Formula; Symmetry; Case; Functional; Remark; Result
fergusonite lutetium niobate; -; interstitial H atom (H_i), in the growth limit that most favours this defect; r2SCAN with HSE06 band edges; -; formation energy for EF in the middle of the band gap 0.92 eV
(100) BaAl2Si2 surface; Cmcm, no. 63; BaAl2Si2-terminated, with BaAl2Si2 beneath; DFT-r2SCAN; -; average surface stress (fxx + fyy)/2 (positive in tension) 0.7 N/m
ZrS3; Cmcm; As on S's site, site 8g at 0.2 0.91 0.25; r2SCAN+rVV10 with HSE06 band edges; -; photoluminescence linewidth at room temperature for recombination of a valence-band hole with the defect in charge state -1 0.26 eV
tetragonal molybdenum dioxide; -; -; r2SCAN+U; One compound that might be among its lowest competing phases, Mo4O11 (from the Materials Project, space group Pna2_1, with 60 atoms in its primitive cell), went uncalculated, so the energy above the hull may be too low; energy above the convex hull 0.0 meV atom⁻¹